Relaxed structures from a DFT study of Pt on Sr's site in SrBi2Ta2O9 (Cmc21)

They can include metastable forms and reference structures, such as a clean host or a free molecule. Learned potentials proposed many of the starting structures, and made any amorphous part.

A periodic cell (Bi16O72PtSr7Ta16, charge +2), relaxed in r2SCAN with forces of up to 0.51 eV/Å left:
112
Lattice="0 0 -11.1166 0 11.1055 -5.5583 12.5713 -2.7764 0" pbc="T T T"
O 10.722 8.586 -15.754
O 1.634 8.365 -15.442
O 6.299 8.407 -15.12
O 8.643 4.547 -14.118
O 3.932 7.332 -14.134
O 12.539 3.918 -14.043
Ta 10.474 4.086 -13.974
Ta 2.095 6.959 -14.002
Sr 0.068 9.771 -13.98
Bi 7.524 6.786 -13.554
Bi 5.017 9.54 -13.604
Bi 5.029 4.038 -13.518
O 10.414 2.522 -12.864
O 10.439 8.138 -12.887
O 2.099 5.54 -12.668
O 1.761 2.751 -12.629
O 1.726 8.33 -12.633
O 10.828 5.399 -12.549
O 6.303 2.725 -12.321
O 6.256 5.493 -12.326
O 6.273 8.266 -12.347
O 8.645 0.985 -11.351
O 12.534 1.656 -11.332
O 3.947 3.824 -11.295
O 8.616 6.594 -11.311
Ta 10.477 6.901 -11.307
O 12.545 7.162 -11.331
O 3.964 9.384 -11.269
Ta 10.498 1.369 -11.179
Ta 2.083 4.117 -11.208
Sr 0.068 6.943 -11.2
Ta 2.124 9.729 -11.225
Bi 7.544 -1.213 -10.764
Bi 7.528 4.358 -10.768
Bi 4.994 7.126 -10.78
Bi 5.025 1.585 -10.738
O 10.42 2.957 -10.061
O 10.499 8.474 -10.011
O 2.035 5.581 -9.876
O 2.154 -0.018 -9.849
O 1.706 2.819 -9.826
O 10.85 5.671 -9.8
O 1.722 8.351 -9.849
O 10.839 0.186 -9.709
O 6.268 0.084 -9.561
O 6.238 5.653 -9.562
O 6.297 8.396 -9.57
O 6.321 2.868 -9.537
O 8.66 -1.107 -8.625
O 3.962 1.785 -8.552
O 8.613 4.563 -8.555
Ta 2.098 1.411 -8.492
O 12.528 3.974 -8.474
Ta 10.455 4.192 -8.515
O 3.957 7.285 -8.542
Sr 0.064 9.67 -8.492
Ta 10.529 -1.339 -8.45
O 0.021 1.185 -8.369
Sr 0.07 4.182 -8.416
Ta 2.122 6.952 -8.432
Bi 7.454 6.774 -8.055
Bi 7.521 1.232 -8.01
Bi 5.021 3.976 -7.972
Bi 5.053 9.569 -8.008
O 10.42 2.638 -7.284
O 10.477 8.242 -7.195
O 2.126 -0.003 -7.086
O 1.762 2.764 -7.059
O 2.08 5.522 -7.088
O 1.703 8.31 -7.052
O 10.808 -0.129 -6.983
O 10.796 5.487 -6.983
O 6.25 -0.079 -6.813
O 6.311 2.679 -6.776
O 6.279 5.466 -6.773
O 6.287 8.233 -6.807
O 0.006 10.13 -5.872
O 12.534 1.583 -5.754
O 8.623 1.006 -5.749
Sr 0.083 1.376 -5.732
Ta 10.452 1.45 -5.742
O 3.966 3.807 -5.715
Sr 0.062 6.873 -5.659
O 4.011 9.318 -5.698
Ta 2.201 9.713 -5.666
Ta 2.12 4.119 -5.647
O 8.575 6.662 -5.569
Ta 10.391 6.771 -5.6
Bi 7.456 -1.222 -5.302
Bi 5.042 1.55 -5.223
Bi 7.504 4.305 -5.164
Bi 5.047 7.093 -5.224
O 10.448 2.952 -4.508
O 1.957 0.045 -4.3
O 1.664 2.759 -4.263
O 2.052 5.573 -4.324
O 10.872 0.139 -4.201
O 10.916 5.671 -4.192
O 6.248 0.066 -4.021
O 6.295 2.855 -3.989
O 6.247 5.622 -3.971
Ta 10.352 -1.29 -3.095
O 8.553 -1.041 -2.968
O 4.008 1.743 -2.987
Ta 2.199 1.398 -2.828
Sr 0.069 4.167 -2.822
O 12.539 -1.672 -2.62
Bi 7.496 1.256 -2.399
O 2.299 -0.091 -1.589
O 10.863 -0.262 -1.366
O 6.242 -0.07 -1.225
Pt 11.881 -1.902 -0.698

A periodic cell (Bi16O72PtSr7Ta16, charge +4), relaxed in r2SCAN with forces of up to 0.21 eV/Å left:
112
Lattice="0 0 -11.1166 0 11.1055 -5.5583 12.5713 -2.7764 0" pbc="T T T"
O 10.366 8.713 -15.776
O 6.317 8.333 -15.068
O 8.64 4.537 -14.073
O 0.03 6.704 -14.082
O 3.928 7.655 -14.103
Ta 10.494 4.206 -14.033
Ta 2.082 7.014 -14.037
Sr 0.011 9.675 -13.988
Bi 5.016 3.942 -13.548
Bi 7.598 6.626 -13.509
Bi 5.256 9.418 -13.505
O 10.443 2.575 -12.86
O 10.439 8.158 -12.847
O 1.665 8.331 -12.674
O 10.88 5.453 -12.592
O 2.196 5.583 -12.648
O 6.277 2.687 -12.298
O 6.256 5.423 -12.267
O 6.374 8.158 -12.275
O 3.945 9.584 -11.802
O 8.71 0.906 -11.38
O 12.553 1.725 -11.378
Ta 10.528 1.433 -11.287
Ta 2.027 4.161 -11.282
O 8.622 6.529 -11.33
Ta 2.07 9.765 -11.292
O 3.854 3.667 -11.173
Ta 10.446 6.912 -11.199
Sr 0.062 6.994 -11.194
O 0.027 9.932 -11.239
Bi 7.459 -1.261 -10.804
Bi 4.908 1.614 -10.756
Bi 7.528 4.24 -10.746
Bi 5.115 6.992 -10.703
Pt 12.059 -1.374 -10.61
O 1.317 2.527 -10.14
O 10.437 8.478 -10.054
O 10.425 2.842 -9.984
O 1.907 8.352 -9.935
O 2.403 -0.043 -9.828
O 2.056 5.469 -9.814
O 10.83 5.63 -9.815
O 10.983 0.104 -9.745
O 6.297 2.78 -9.544
O 6.306 5.595 -9.535
O 6.324 8.376 -9.509
O 6.011 -0.132 -9.409
O 12.483 -1.782 -8.722
O 3.867 1.942 -8.616
O 12.569 4.016 -8.582
O 8.52 -1.044 -8.462
Ta 2.077 1.422 -8.539
O 8.646 4.556 -8.463
Sr 0.052 9.733 -8.475
Ta 10.489 4.171 -8.434
Sr 0.017 4.28 -8.421
Ta 2.125 6.985 -8.427
O 3.983 7.261 -8.434
Ta 10.313 -1.366 -8.324
Bi 7.571 6.734 -7.959
Bi 7.496 1.224 -7.895
Bi 5.011 3.982 -7.948
Bi 5.013 9.522 -7.933
O 10.419 8.052 -7.384
O 1.868 0.081 -7.171
O 10.531 2.663 -7.216
O 1.639 2.821 -7.218
O 2.029 5.585 -7.078
O 1.629 8.36 -7.091
O 10.86 -0.121 -7.009
O 10.949 5.494 -6.995
O 6.271 -0.178 -6.749
O 6.294 2.674 -6.743
O 6.274 5.486 -6.719
O 6.333 8.251 -6.707
O 8.624 1.034 -5.818
O 3.944 3.769 -5.844
O 3.966 9.276 -5.81
O 12.558 1.591 -5.693
Ta 2.107 4.139 -5.689
O 8.634 6.659 -5.688
Sr 0.043 6.877 -5.675
Ta 10.455 6.933 -5.748
Ta 2.172 9.77 -5.67
Sr 0.043 1.395 -5.634
Ta 10.479 1.397 -5.621
O 0.008 10.486 -5.598
Bi 5.05 7.03 -5.254
Bi 7.487 4.264 -5.186
Bi 7.602 -1.237 -5.052
Bi 4.964 1.509 -5.103
O 10.454 2.937 -4.463
O 2.222 0.034 -4.405
O 1.749 2.767 -4.383
O 1.621 8.366 -4.369
O 2.191 5.58 -4.317
O 10.897 5.696 -4.274
O 10.829 0.128 -4.175
O 6.279 0.071 -3.956
O 6.266 2.86 -3.979
O 6.228 5.58 -3.949
O 0.043 1.121 -3.104
O 3.969 1.774 -3.02
Ta 10.557 -1.427 -2.855
O 8.703 -0.978 -2.907
Ta 2.087 1.407 -2.862
Sr 0.063 4.173 -2.918
Bi 7.546 1.204 -2.365
O 1.767 2.856 -1.663
O 2.225 -0.067 -1.627
O 11.105 -0.398 -1.212
O 6.26 -0.098 -1.174

A periodic cell (Bi16O72PtSr7Ta16), relaxed in r2SCAN with forces of up to 0.38 eV/Å left:
112
Lattice="0 0 -11.1166 0 11.1055 -5.5583 12.5713 -2.7764 0" pbc="T T T"
O 10.373 8.319 -15.418
O 1.7 8.463 -15.422
O 6.324 8.421 -15.083
O 8.641 4.568 -14.152
O 0.015 6.705 -14.106
O 3.934 7.348 -14.104
Ta 10.487 4.185 -14.013
Ta 2.086 6.941 -14.026
Sr 12.555 6.991 -14.04
Bi 5.019 4.017 -13.508
Bi 7.536 6.802 -13.527
Bi 5.002 9.554 -13.54
O 2.115 5.385 -12.842
O 10.478 2.789 -12.677
O 10.861 5.563 -12.655
O 10.428 8.323 -12.664
O 1.695 8.227 -12.607
O 1.686 2.551 -12.488
O 6.317 2.726 -12.328
O 6.269 5.494 -12.316
O 6.281 8.256 -12.331
O 3.919 3.788 -11.383
O 8.615 1.059 -11.31
O 0.017 4.447 -11.32
O 8.61 6.605 -11.288
O 3.939 9.363 -11.341
Ta 2.078 9.704 -11.278
O 0.009 9.947 -11.339
Ta 10.486 1.344 -11.22
Ta 2.058 4.16 -11.2
Sr 12.528 4.174 -11.211
Ta 10.457 6.958 -11.241
Bi 5.024 7.122 -10.758
Bi 7.543 -1.195 -10.736
Bi 5.019 1.573 -10.745
Bi 7.527 4.347 -10.744
O 1.898 0.278 -10.21
O 2.149 5.726 -10.046
O 10.483 2.829 -9.907
O 10.846 5.583 -9.86
O 10.59 8.381 -9.883
O 10.834 0.072 -9.82
O 1.72 8.433 -9.83
O 1.768 2.994 -9.704
O 6.289 2.876 -9.553
O 6.309 8.402 -9.566
O 6.268 0.104 -9.549
O 6.238 5.635 -9.54
O 3.918 1.671 -8.607
Ta 10.486 -1.366 -8.497
O 8.615 -0.978 -8.537
Ta 2.042 1.432 -8.475
O 8.61 4.527 -8.523
O 0.015 6.722 -8.529
Ta 2.099 6.927 -8.463
Sr 12.515 6.886 -8.49
O 3.938 7.341 -8.515
O 12.544 -1.594 -8.39
Sr 12.528 1.393 -8.409
Ta 10.453 4.171 -8.444
Bi 7.555 1.192 -7.996
Bi 5.021 3.998 -7.962
Bi 7.511 6.767 -7.968
Bi 5.057 9.574 -7.992
O 2.124 -0.183 -7.351
O 2.106 5.409 -7.241
O 10.238 8.232 -7.173
O 10.83 -0.018 -7.061
O 10.496 2.73 -7.113
O 10.881 5.525 -7.067
O 1.742 2.654 -7.004
O 1.675 8.235 -7.01
O 6.261 -0.072 -6.774
O 6.291 2.671 -6.793
O 6.245 5.449 -6.773
O 6.314 8.238 -6.74
O 12.542 7.357 -5.865
O 3.953 3.78 -5.759
Ta 2.179 9.676 -5.771
Sr 12.53 -1.397 -5.686
O 8.609 1.016 -5.724
Sr 12.547 4.108 -5.66
O 0.024 4.355 -5.714
O 8.579 6.519 -5.736
Ta 10.401 6.95 -5.677
Ta 10.457 1.339 -5.649
Ta 2.098 4.121 -5.636
O 3.999 9.374 -5.598
Bi 7.517 -1.217 -5.22
Bi 5.069 1.577 -5.245
Bi 7.551 4.335 -5.175
Bi 5.052 7.117 -5.172
O 2.048 0.182 -4.532
O 2.13 5.681 -4.472
O 10.904 -0.018 -4.277
O 10.48 2.807 -4.347
O 10.932 5.596 -4.343
O 1.728 2.824 -4.198
O 6.252 0.082 -3.996
O 6.307 2.862 -3.993
O 6.284 5.657 -3.986
O 8.567 -1.03 -3.007
Ta 2.223 1.279 -2.894
O 3.992 1.82 -2.93
Ta 10.387 -1.377 -2.831
Sr 12.562 1.352 -2.83
O 0.009 1.084 -2.645
Bi 7.532 1.247 -2.397
O 2.645 -0.443 -1.995
O 10.761 0.03 -1.565
O 6.274 -0.06 -1.203
Pt 0.666 0.892 -0.686

A periodic cell (Bi16O72PtSr7Ta16, charge -2), relaxed in r2SCAN with forces of up to 0.23 eV/Å left:
112
Lattice="0 0 -11.1166 0 11.1055 -5.5583 12.5713 -2.7764 0" pbc="T T T"
O 9.776 8.419 -15.527
O 1.691 8.472 -15.383
O 6.303 8.433 -15.128
O 3.964 7.313 -14.172
O 8.614 4.536 -14.14
O 0.004 6.777 -14.065
Ta 10.455 4.165 -14.024
Ta 2.125 6.943 -14.027
Sr 0.004 9.5 -13.754
Bi 7.525 6.771 -13.554
Bi 4.991 3.98 -13.512
Bi 5.049 9.578 -13.529
O 10.468 2.681 -12.795
O 2.114 5.456 -12.799
O 10.555 8.211 -12.808
O 1.696 2.756 -12.638
O 10.795 5.451 -12.57
O 1.791 8.227 -12.571
O 6.293 8.235 -12.359
O 6.288 2.693 -12.332
O 6.268 5.467 -12.345
O 8.617 1.056 -11.372
O 3.943 3.811 -11.388
O 0.001 4.447 -11.271
O 8.595 6.616 -11.317
O 3.982 9.412 -11.322
O 0.005 9.916 -11.261
Ta 10.49 1.359 -11.225
Ta 2.073 4.136 -11.225
Sr 0.005 6.947 -11.168
Ta 10.44 6.951 -11.212
Ta 2.132 9.731 -11.209
Bi 7.529 4.337 -10.752
Bi 5.049 7.12 -10.753
Bi 7.546 -1.213 -10.74
Bi 5.036 1.557 -10.726
Pt 0.002 0.364 -10.238
O 2.792 0.091 -9.969
O 10.457 2.905 -10.016
O 2.123 5.683 -10.018
O 10.442 8.455 -10.01
O 10.709 0.106 -9.789
O 1.864 2.886 -9.784
O 10.848 5.643 -9.822
O 1.738 8.418 -9.82
O 6.272 5.659 -9.579
O 6.312 8.431 -9.568
O 6.268 0.104 -9.521
O 6.293 2.901 -9.541
O 8.613 4.553 -8.563
Ta 10.393 -1.412 -8.53
O 0 1.426 -8.518
Ta 2.172 1.364 -8.527
Sr -0.001 4.098 -8.458
O 0.002 6.696 -8.535
O 3.973 7.318 -8.547
O 8.57 -0.94 -8.39
O 4 1.829 -8.387
Ta 10.474 4.183 -8.437
Ta 2.113 6.959 -8.434
Sr 0.003 9.726 -8.448
Bi 5.003 3.977 -7.95
Bi 7.591 6.736 -7.977
Bi 5.032 9.528 -7.968
Bi 7.56 1.214 -7.923
O 2.019 -0.119 -7.25
O 10.418 2.662 -7.235
O 2.148 5.433 -7.236
O 10.354 8.211 -7.243
O 10.805 -0.091 -7.038
O 1.764 2.684 -7.035
O 10.859 5.475 -7.047
O 1.725 8.249 -7.044
O 6.262 -0.071 -6.755
O 6.278 5.468 -6.792
O 6.357 8.254 -6.774
O 6.293 2.71 -6.743
O 0.002 9.965 -5.997
O 8.643 6.446 -5.875
O 3.947 9.23 -5.862
O 12.566 1.641 -5.825
Sr 12.569 -1.409 -5.683
O 8.607 1.049 -5.734
Ta 10.485 1.346 -5.7
O 3.959 3.824 -5.728
Ta 2.089 4.121 -5.699
Sr 0.004 6.965 -5.648
Ta 10.435 7.016 -5.64
Ta 2.148 9.79 -5.641
Bi 7.564 -1.183 -5.156
Bi 5 1.578 -5.158
Bi 7.531 4.315 -5.219
Bi 5.043 7.106 -5.231
O 2.059 5.676 -4.453
O 2.129 0.129 -4.449
O 10.508 2.9 -4.45
O 10.899 0.087 -4.28
O 1.665 2.864 -4.278
O 10.883 5.694 -4.264
O 6.262 0.102 -3.981
O 6.289 2.872 -3.982
O 6.294 5.662 -4.026
O 12.568 -1.653 -3.056
O 8.654 -0.969 -3.028
O 3.906 1.816 -3.015
Ta 10.521 -1.356 -2.844
Ta 2.04 1.421 -2.84
Sr 12.569 1.42 -2.849
Bi 7.544 1.227 -2.392
O 2.215 -0.12 -1.683
O 10.858 -0.019 -1.524
O 6.25 -0.075 -1.2

A periodic cell (Bi16O72PtSr7Ta16, charge -1, atomic moments summing to 0.9 μB), relaxed in r2SCAN with forces of up to 0.26 eV/Å left:
112
Lattice="0 0 -11.1166 0 11.1055 -5.5583 12.5713 -2.7764 0" pbc="T T T"
O 10.349 8.333 -15.442
O 1.702 8.415 -15.442
O 6.31 8.424 -15.091
O 8.643 4.567 -14.143
O 0.013 6.699 -14.103
O 3.944 7.342 -14.105
Ta 10.49 4.183 -14.021
Ta 2.091 6.961 -14.044
Sr 0.014 9.755 -14.045
Bi 4.988 3.994 -13.506
Bi 7.533 6.776 -13.532
Bi 5.008 9.544 -13.529
O 2.114 5.419 -12.817
O 10.474 2.764 -12.703
O 10.885 5.548 -12.664
O 10.457 8.3 -12.701
O 1.693 8.257 -12.624
O 1.595 2.633 -12.545
O 6.292 2.702 -12.323
O 6.265 5.474 -12.319
O 6.283 8.238 -12.333
O 3.906 3.758 -11.398
O 8.633 1.021 -11.331
O 0.008 4.472 -11.296
O 8.616 6.56 -11.33
Ta 10.46 6.957 -11.254
O 3.946 9.335 -11.335
Ta 2.092 9.715 -11.259
O 0.004 9.955 -11.296
Ta 10.502 1.344 -11.23
Ta 2.047 4.165 -11.217
Sr 12.548 4.187 -11.22
Bi 5.023 7.127 -10.752
Bi 7.547 -1.201 -10.724
Bi 5.016 1.575 -10.731
Bi 7.532 4.35 -10.749
O 2.199 0.106 -10.003
O 2.148 5.695 -10.018
O 10.454 2.835 -9.932
O 10.854 5.586 -9.867
O 10.466 8.384 -9.934
O 10.85 0.075 -9.826
O 1.708 8.416 -9.834
O 1.777 2.94 -9.743
O 6.256 5.644 -9.55
O 6.308 8.403 -9.559
O 6.267 0.098 -9.537
O 6.288 2.881 -9.55
Ta 10.507 -1.367 -8.507
O 8.635 -0.971 -8.545
O 0.003 1.161 -8.452
Ta 2.078 1.414 -8.485
O 3.951 1.765 -8.525
Ta 10.463 4.172 -8.46
O 8.617 4.541 -8.533
O 0.005 6.698 -8.547
Sr 12.519 6.897 -8.485
O 3.935 7.349 -8.509
Sr 12.559 1.383 -8.424
Ta 2.09 6.946 -8.447
Bi 7.551 1.19 -7.965
Bi 5.003 3.973 -7.955
Bi 7.52 6.761 -7.972
Bi 5.016 9.549 -7.944
O 2.118 -0.128 -7.251
O 2.105 5.437 -7.221
O 10.325 8.214 -7.206
O 10.863 -0.031 -7.07
O 10.484 2.722 -7.145
O 10.902 5.518 -7.073
O 1.719 2.682 -7.017
O 1.634 8.254 -7.036
O 6.261 -0.088 -6.762
O 6.284 2.666 -6.771
O 6.264 5.441 -6.776
O 6.318 8.221 -6.742
O 8.613 1.013 -5.757
O 3.96 3.779 -5.766
O 8.605 6.518 -5.754
O 12.569 7.346 -5.755
Ta 2.159 9.733 -5.755
Sr 12.559 -1.399 -5.661
Ta 10.467 1.348 -5.67
Sr 12.564 4.117 -5.662
O 0.015 4.376 -5.721
Ta 10.428 6.949 -5.679
O 3.989 9.286 -5.701
Ta 2.099 4.111 -5.645
Bi 7.53 -1.213 -5.174
Bi 5.037 1.575 -5.209
Bi 7.538 4.334 -5.18
Bi 5.037 7.117 -5.186
O 2.114 0.159 -4.499
O 2.128 5.66 -4.45
O 10.473 2.821 -4.373
O 10.874 0.013 -4.299
O 10.93 5.596 -4.339
O 1.737 2.834 -4.224
O 6.257 0.096 -3.983
O 6.292 2.865 -3.985
O 6.285 5.654 -3.992
O 8.605 -1.009 -3.005
O -0.001 1.093 -2.972
Ta 10.445 -1.378 -2.855
Ta 2.146 1.285 -2.859
O 3.936 1.846 -2.913
Sr 0 4.149 -2.865
Bi 7.529 1.229 -2.388
O 2.623 -0.423 -1.956
O 10.825 0.01 -1.565
O 6.264 -0.07 -1.185
Pt 0.577 0.96 -0.651

A periodic cell (Bi16O72PtSr7Ta16, charge +1, atomic moments summing to 0.9 μB), relaxed in r2SCAN with forces of up to 0.45 eV/Å left:
112
Lattice="0 0 -11.1166 0 11.1055 -5.5583 12.5713 -2.7764 0" pbc="T T T"
O 10.395 8.303 -15.403
O 1.668 8.455 -15.358
O 6.332 8.41 -15.097
O 8.637 4.548 -14.152
O 0.023 6.699 -14.073
O 3.928 7.336 -14.12
Ta 10.479 4.183 -14.006
Ta 2.088 6.894 -13.994
Sr 12.522 6.993 -14.01
Bi 5.044 4.029 -13.51
Bi 7.541 6.805 -13.539
Bi 5.019 9.549 -13.548
O 2.14 5.339 -12.855
O 10.476 2.79 -12.658
O 10.85 5.565 -12.648
O 1.716 8.195 -12.576
O 10.438 8.332 -12.646
O 1.704 2.538 -12.488
O 6.324 2.719 -12.334
O 6.278 5.489 -12.323
O 6.292 8.251 -12.337
O 3.925 3.775 -11.37
O 8.612 1.056 -11.292
O 0.028 4.436 -11.325
O 8.608 6.612 -11.275
O 3.947 9.354 -11.339
Ta 2.085 9.688 -11.297
O 0.022 9.943 -11.333
Ta 10.477 1.341 -11.217
Ta 2.062 4.145 -11.189
Sr 12.509 4.168 -11.205
Ta 10.451 6.956 -11.23
Bi 7.547 -1.194 -10.752
Bi 5.009 1.575 -10.752
Bi 7.535 4.343 -10.752
Bi 5.022 7.121 -10.765
O 1.881 0.263 -10.203
O 2.149 5.731 -10.059
O 10.508 2.813 -9.883
O 10.85 5.577 -9.855
O 10.604 8.373 -9.867
O 10.846 0.053 -9.829
O 1.726 8.445 -9.808
O 1.756 2.979 -9.702
O 6.271 0.102 -9.563
O 6.29 2.873 -9.56
O 6.305 8.422 -9.565
O 6.245 5.636 -9.545
O 8.613 -0.987 -8.553
O 3.917 1.664 -8.623
Ta 10.48 -1.368 -8.499
Ta 2.044 1.427 -8.465
O 8.609 4.523 -8.525
O 0.032 6.732 -8.501
Ta 2.11 6.948 -8.495
Sr 12.523 6.898 -8.481
O 3.951 7.337 -8.543
O 12.549 -1.592 -8.381
Sr 12.509 1.397 -8.422
Ta 10.45 4.175 -8.438
Bi 7.556 1.199 -8.024
Bi 5.034 4.006 -7.982
Bi 7.519 6.765 -7.976
Bi 5.095 9.57 -8.036
O 2.131 -0.197 -7.349
O 2.139 5.399 -7.27
O 10.252 8.246 -7.152
O 10.815 -0.01 -7.067
O 10.49 2.747 -7.092
O 10.877 5.535 -7.063
O 1.758 2.641 -6.992
O 1.735 8.225 -6.985
O 6.275 -0.072 -6.788
O 6.303 2.679 -6.806
O 6.25 5.453 -6.775
O 6.298 8.247 -6.778
O 12.549 7.349 -5.865
Sr 12.505 -1.398 -5.718
O 8.606 1.018 -5.708
O 3.948 3.774 -5.741
Sr 12.52 4.1 -5.66
Ta 2.106 4.185 -5.708
O 0.031 4.357 -5.746
O 8.568 6.532 -5.73
Ta 10.388 6.945 -5.674
Ta 2.18 9.593 -5.671
Ta 10.452 1.339 -5.65
O 3.998 9.39 -5.592
Bi 5.086 1.57 -5.271
Bi 7.54 -1.205 -5.239
Bi 7.554 4.325 -5.184
Bi 5.061 7.102 -5.175
O 2.082 0.173 -4.515
O 2.12 5.705 -4.494
O 10.911 -0.022 -4.28
O 10.506 2.792 -4.325
O 10.928 5.586 -4.337
O 1.696 2.869 -4.202
O 6.26 0.071 -4.005
O 6.317 2.852 -4.001
O 6.284 5.644 -3.984
O 8.567 -1.035 -3.018
Ta 2.215 1.415 -3.027
O 4.009 1.775 -2.965
Ta 10.381 -1.377 -2.834
Sr 12.525 1.374 -2.828
O 0.011 1.105 -2.631
Bi 7.535 1.253 -2.418
O 2.28 -0.239 -1.796
O 10.761 0.024 -1.556
O 6.286 -0.077 -1.235
Pt 0.677 0.884 -0.688

A periodic cell (Bi16O72PtSr7Ta16, charge +3, atomic moments summing to 0.9 μB), relaxed in r2SCAN with forces of up to 0.36 eV/Å left:
112
Lattice="0 0 -11.1166 0 11.1055 -5.5583 12.5713 -2.7764 0" pbc="T T T"
O 1.62 8.475 -15.43
O 10.381 8.213 -15.348
O 6.338 8.361 -15.125
O 8.654 4.538 -14.201
O 0.005 6.689 -14.069
O 3.915 7.343 -14.144
Ta 10.492 4.199 -14.047
Ta 2.075 6.983 -14.041
Sr 12.539 6.997 -13.958
Bi 5.069 3.952 -13.602
Bi 7.548 6.741 -13.552
Bi 5.034 9.53 -13.572
O 2.125 5.404 -12.797
O 10.859 5.547 -12.666
O 10.452 2.789 -12.614
O 1.686 8.225 -12.599
O 10.416 8.331 -12.621
O 1.713 2.551 -12.432
O 6.351 2.68 -12.379
O 6.269 5.449 -12.358
O 6.309 8.221 -12.358
O 4.046 3.841 -11.32
O 0.013 4.265 -11.346
O 8.598 6.544 -11.311
O 3.953 9.298 -11.344
Ta 2.103 9.686 -11.252
O 0.006 9.948 -11.285
O 8.556 1.041 -11.235
Ta 10.348 1.421 -11.242
Pt 0.099 2.232 -11.186
Ta 2.257 4.215 -11.248
Sr 12.547 4.155 -11.219
Ta 10.438 6.91 -11.221
O 0.379 0.206 -10.87
Bi 7.535 -1.27 -10.787
Bi 5.065 1.488 -10.79
Bi 7.502 4.304 -10.799
Bi 5.016 7.121 -10.841
O 1.701 0.104 -10.137
O 11.02 -0.141 -10.009
O 2.12 5.674 -10.008
O 10.861 5.511 -9.882
O 10.521 2.695 -9.803
O 1.762 2.914 -9.76
O 10.488 8.277 -9.829
O 1.71 8.398 -9.826
O 6.275 0.045 -9.588
O 6.285 2.825 -9.564
O 6.214 5.595 -9.572
O 6.314 8.375 -9.599
O 3.886 1.515 -8.719
O 8.674 -0.938 -8.646
Ta 10.49 -1.416 -8.459
O 8.638 4.518 -8.518
O 0.017 6.718 -8.497
Ta 2.096 6.935 -8.457
Sr 12.535 6.967 -8.534
O 3.924 7.334 -8.526
Ta 2.043 1.424 -8.383
Sr 12.544 1.409 -8.375
Ta 10.472 4.194 -8.401
O 12.566 -1.579 -8.313
Bi 7.462 6.76 -8.098
Bi 5.104 9.542 -8.098
Bi 7.535 1.195 -8.025
Bi 5.033 3.995 -8.002
O 2.129 -0.193 -7.303
O 2.111 5.438 -7.209
O 10.785 0.028 -7.129
O 1.837 2.663 -6.983
O 10.502 2.795 -7.04
O 10.926 5.595 -7.041
O 10.551 8.248 -7.046
O 1.633 8.285 -7.001
O 6.287 -0.116 -6.803
O 6.26 2.655 -6.796
O 6.247 5.43 -6.823
O 6.283 8.209 -6.822
Ta 2.273 9.635 -5.773
O 8.579 1.029 -5.725
Ta 10.429 1.331 -5.658
O 3.99 3.795 -5.707
Sr 12.544 4.044 -5.67
O 0.029 4.301 -5.73
O 8.468 6.583 -5.719
Ta 10.24 6.921 -5.651
Sr 12.534 -1.376 -5.64
Ta 2.141 4.16 -5.618
O 4.047 9.418 -5.61
Bi 7.563 -1.225 -5.254
Bi 7.506 4.228 -5.253
Bi 5 1.536 -5.229
Bi 5.091 7.026 -5.216
O 2.146 0.124 -4.482
O 2.103 5.701 -4.453
O 10.962 5.583 -4.376
O 10.815 -0.036 -4.31
O 10.515 2.754 -4.293
O 1.765 2.889 -4.185
O 6.262 0.03 -4.017
O 6.325 2.785 -4.02
O 6.269 5.564 -4.024
O 8.635 -1.111 -2.973
O 0.036 1.168 -3.023
O 3.934 1.769 -2.974
Ta 2.094 1.331 -2.911
Sr 12.533 1.373 -2.926
Ta 10.479 -1.42 -2.847
Bi 7.526 1.181 -2.49
O 2.225 -0.239 -1.738
O 10.799 0.017 -1.546
O 6.294 -0.117 -1.258
